Within HSE06, a two-dimensional structure of trigonal SnGe$_2$Te$_3$ (P3m1, No. 156) (2L) is found to have a calculated E$_{gap}$ of 0.0 eV. Within r2SCAN+SOC, Pt6AuCu5 (Immm) is found to have a calculated E$_{gap}$ of 0.0 eV. orthorhombic Ti$_2$IrRh (Cmcm, No. 63) was studied in BEEF-vdW, where its calculated E$_{gap}$ equals 0.0 eV. Within AM05, the (110) surface of BaScCuTe3 (P21/m) (7.6 Å film) is found to have a calculated E$_{gap}$ of 1.0 eV. Within r2SCAN+D3(BJ), a sheet of W3MoS7Se (Pm) (2 layers) is found to have a calculated E$_{gap}$ of 1.3 eV. orthorhombic ordered Bi$_2$Te$_{1.5}$S$_{1.5}$ (Pmn2$_1$, No. 31) was studied in r2SCANh, where its calculated E$_{gap}$ equals 1.3 eV. Experimentally, Bi2Te1.5S1.5 (alloy, R-3m) has a band gap of 0.2 eV (ARPES at 10-80 K). Within r2SCAN, monoclinic Sc$_2$Mo$_2$C$_3$(001) (C2/m, No. 12) (thickness t = 10.3 Å) is found to have a calculated E$_{gap}$ of 0.0 eV. The (101) surface of Fe5AlSi4 (P4/mmm) (10.8 Å film) was studied in PBEsol, where its calculated E$_{gap}$ equals 0.0 eV.